RbK2TbV2O8 (P-3m1): calculated and measured properties

Volume: expt.: 17.04 Å³/atom (diffraction) | calculated: r²SCAN 16.75 Å³/atom; r²SCAN+rVV10 16.41 Å³/atom